Simulation summary

Crystal	Symmetry	System	Theory	Remark	Result	experimental value
CsTmZnTe3	Cmcm	-	DFT-HSE06	4f levels left out	theoretical smallest valence-to-conduction band separation at the same k-point 2.11 eV	-
orthorhombic TiIrSi	Pnma, no. 62	(1 1 2)-oriented surface	DFT-r2SCAN	-	surface formation energy 2.20 J m-2	-
Sc3P2	Pnma	-	r2SCAN+rVV10	-	D_calc 3.48 g/cm³; energy relative to the most stable decomposition products -22 meV/atom; E_coh 5.39 eV per atom; N(EF) 0.51 per eV per atom	-
hexagonal Hf2CBi	P63/mmc, no. 194	(11-20)-oriented surface	DFT-r2SCAN	-	non-dissociative NH3 adsorption energy with the r2SCAN functional -1.33 eV	-
monoclinic CuPtTe4	P2/m, no. 10	-	r2SCAN+rVV10	-	volume 24.4 A^3/atom	-
orthorhombic Na2BeSiO4	Pca21, no. 29	(0 1 0)-oriented surface, on: cation	DFT-r2SCAN	-	NH3 adsorption energy (ΔE_ads) at a cationic metal or metalloid center -0.74 eV	-
triclinic Cu16Zn8CoSn7Se24S8	P1, no. 1	-	DFT-r2SCAN	-	B0 67 GPa	-
orthorhombic Y2W3O12	Pbcn	interstitial P	the study of a defect (r2SCAN, against HSE06's band edges)	-	defect formation enthalpy at mid-gap EF under the growth conditions most favourable to the defect 5.29 eV; interstitial formation energy at mid-gap (elemental reference) 1.92 eV	-
Zr6Pd7Al16	Fm-3m	-	r2SCAN+rVV10	-	D_calc 6.09 g/cm³; energy relative to the most stable decomposition products -23 meV/atom; E_coh 5.17 eV per atom; N(EF) 0.26 per eV per atom	-
cubic Zr3InN	Pm-3m, no. 221	-	DFT-r2SCAN	-	D_calc 7.30 g/cm³; E_coh 5.81 eV per atom; N(EF) 0.814 per eV per atom	-
monoclinic Bi3O4Cl	C2/c, no. 15	start: r²SCAN	G₀W₀@r2SCAN	-	lowest direct Eg^QP (G0W0 from r2SCAN) 4.10 eV; Eg,dir − Eg (G0W0 on r2SCAN) 0.09 eV	-
Cs2Cu2SnTe4	Ibam	-	r2SCAN+rVV10	-	D_calc 5.54 g/cm³; E_coh 3.18 eV per atom	-
tetragonal Sm2BeGa2O7	P-421m, no. 113	-	DFT-r2SCAN	-	ΔEf -2.90 eV per atom	-
rhombohedral Ti3N	R-3c, no. 167	-	DFT-r2SCAN	-	elongation of the Wulff shape 1.1; equilibrium crystal shape (ECS) flatness 1; mean surface energy of the equilibrium morphology 2.31 J m-2; E_f of a 5 nm nanoparticle -0.816 eV per atom; ECS sphericity 0.96	-
pauflerite (oxovanadium(IV) sulfate)	-	-	r2SCAN+U	-	volume 11.8 A^3/atom	volume = 11.72 Å³/atom (diffraction)
monoclinic Sr3PdGe3	C2/m, no. 12	-	r2SCAN+rVV10	-	ΔEf -0.74 eV per atom	-
rhombohedral Y2Ni15Cu2	R-3m, no. 166	(0001)-oriented surface	DFT-r2SCAN	-	surface formation energy 2.09 J m-2	-
Hf2GaC	P63/mmc	-	DFT-r2SCAN	-	D_calc 11.24 g/cm³; energy relative to the most stable decomposition products 20 meV/atom; E_coh 6.64 eV per atom; N(EF) 0.25 per eV per atom	-
tetragonal MnCoGa	I4mm, no. 107	-	r2SCAN, harmonic	-	min. optical phonon freq. at Γ (DFT-r2SCAN, neg. if imag.) 199 cm-1; highest Γ-point phonon frequency without LO-TO splitting (r2SCAN) 270 cm-1; lowest cell-doubling phonon frequency (r2SCAN, negative if imaginary) 104 cm-1; r2SCAN most negative phonon frequency (0 if no imaginary modes) 0 cm-1; highest phonon frequency calculated with r2SCAN 294 cm-1; average phonon frequency (r2SCAN) 191 cm-1	-
high-temperature trivanadium pentoxide	C2/c, no. 15	-	DFT-r2SCAN	-	shear modulus 85 GPa; Young modulus 227 GPa	-
triclinic Na2Cu3Ge4O12	P-1, no. 2	-	DFT-r2SCAN	-	shear modulus 37 GPa; Young modulus 93 GPa	-
triclinic Y17GaIr6O36	P1, no. 1	(1 2 0)-oriented surface	DFT-r2SCAN	may be polar	surface formation energy 1.49 J m-2	-
Pb4TiO6	Cc	-	DFT-r2SCAN	-	B0 33 GPa	-
rhombohedral La16Bi15AlO48	R3, no. 146	-	B3LYP	-	volume 20.1 A^3/atom	-
Sr4CuZnW2O12	P4/m	-	DFT-r2SCAN	-	volume 12.4 A^3/atom	-
orthorhombic AlTeI	Pnnm, no. 58	(0 1 0)-oriented surface	r2SCAN+rVV10	-	surface formation energy 0.10 J m-2	-
orthorhombic Nb3B4	Immm, no. 71	-	r2SCAN+rVV10	-	D_calc 7.33 g/cm³; energy relative to the most stable decomposition products -6 meV/atom; E_coh 7.36 eV per atom; N(EF) 0.28 per eV per atom	density = 7.3 g/cm³
monoclinic Ca7GeRu16O48	Cm, no. 8	-	DFT-PBEsol	-	shear modulus 42 GPa; Young modulus 109 GPa	-
cubic magnesium thioaluminate	Fd-3m, no. 227	-	the study of doping limits (r2SCAN, against HSE06's band edges)	-	E_CBM − E_pin for n-type doping 0.18 eV; E_pin(p-type) − E_VBM 1.51 eV; max(n-type doping limit below CBM, p-type doping limit above VBM) 1.51 eV	-
chalcopyrite silver indium ditelluride	-	neutral Te vacancy defect	r2SCAN+rVV10	-	change in net spin moment caused by a single vacancy 0.00 μ_B	-
LaMg2ZnP3	P63/mmc	-	DFT-HSE06	-	ΔEf -0.97 eV per atom	-
orthorhombic FeIr2	Immm, no. 71	isolated Ga solute atom	DFT-r2SCAN	-	dilute heat of solution of Ga -0.73 eV; Ga dissolution enthalpy under solute-saturated conditions 0.25 eV; Ga impurity relaxation volume Ω_rel 0.1 Å3	-